Computed values

Calculations on tetragonal Rb3O4F(100) surface (#139) (6.1 Å slab) with HSE06 hybrid DFT yield an electron work function of 4.09 eV.

Calculations on trigonal Cu5Ni(10-10) surface (#164) (4.3 Å slab) with HISS (remark: doubtful) yield an electron work function of 4.41 eV.

Calculations on tetragonal InIr8(100) surface (#139) (8.2 Å slab) with r2SCAN+SOC yield an electron work function of 4.88 eV.

Calculations on tetragonal Ir5Fe4V4(100) surface (#87) (9.4 Å slab) with r2SCAN meta-GGA (remark: doubtful) yield an electron work function of 4.21 eV.

With DFT (PBEsol), we obtain for a (100) film of CuZn2Al (about 9 Å thick (on the ordered crystal's own axes), with Ga for the outermost Al) an electron work function of 4.51 eV.

Calculations on a (11-20) film of W2C (about 10 Å thick) with HSE06 hybrid DFT yield an electron work function of 3.72 eV.

Calculations on hexagonal SnCu3(10-10) surface (#194) (14.3 Å slab) with r2SCAN meta-GGA yield an electron work function of 4.48 eV.

With HSE06 hybrid DFT, we obtain for the (001) surface of CrPdAs (Pnma) (15.1 Å film) an electron work function of 4.57 eV.

With DFT (PBEsol), we obtain for the (110) surface of AlY (Pm-3m) (12.6 Å film) an electron work function of 3.54 eV.

Calculations on a sheet of 1T'-WTe2 (P21/m) (4 layers) with HSE06+D3(BJ) (remark: doubtful) yield an electron work function of 4.66 eV. When WTe2 (Pmn21) is measured, the work function is 4.9 eV ((001) face, laser ARPES).

Calculations on a (10-10) film of platinum (with a thickness of about 10 Å) with HSE06 hybrid DFT yield an electron work function of 5.52 eV.

With HSE06 hybrid DFT, we obtain for monoclinic SnAu9(100) surface (#12) (14.0 Å slab) an electron work function of 4.93 eV.

With r2SCAN meta-GGA, we obtain for trigonal FeBa3Sb2O6(10-10) surface (#164) (5.0 Å slab) (remark: not the ground state) an electron work function of 3.58 eV.

With HSE06 hybrid DFT, we obtain for orthorhombic Al4TaTi(010) surface (#63) (18.2 Å slab) an electron work function of 4.12 eV.

With SOGGA, we obtain for a (110) film of Mo2Ti (approx. thickness 11 Å, Ta instead of the outermost Ti) an electron work function of 4.65 eV.

With DFT (PBEsol), we obtain for a (101) film of BiSr2F2 (around 8 Å in thickness, indices relative to the ordered structure's axes, outermost F exchanged for H) (remark: doubtful) an electron work function of 2.25 eV.

With DFT (PBEsol), we obtain for trigonal Al4GaFe7(10-10) surface (#164) (3.5 Å slab) an electron work function of 4.24 eV.

With DFT (PBEsol), we obtain for tetragonal CoRuCaSi2(100) surface (#119) (6.0 Å slab) an electron work function of 4.26 eV.

With DFT (PBEsol), we obtain for orthorhombic NiZrSi2(100) surface (#63) (9.2 Å slab) an electron work function of 4.37 eV.

Calculations on cubic Zn3Mo(111) surface (#221) (11.0 Å slab) with DFT (PBEsol) yield an electron work function of 4.57 eV.

Calculations on monoclinic Zn5Cu4Ba2(001) surface (#12) (12.4 Å slab) with r2SCAN meta-GGA yield an electron work function of 3.04 eV.

Calculations on a (110) film of RhZr3N (roughly 9 angstroms thick, using the ordered phase's crystallographic axes) with HSE06 hybrid DFT (remark: doubtful: this k-mesh is coarse for a metal) yield an electron work function of 3.34 eV.

With HSE06 hybrid DFT, we obtain for monoclinic NiTi2As(001) surface (#11) (13.1 Å slab) an electron work function of 3.38 eV.

Calculations on hexagonal NbScN2(11-20) surface (#194) (6.1 Å slab) with mBEEF yield an electron work function of 3.27 eV.